1. C$_{10}$H$_{4}$N$_{2}$S$_{2}$ (#14): r²SCAN+D3(BJ) V/N 12.2 Å³/atom [experiment: volume = 12.86 Å³/atom (293 K, diffraction)]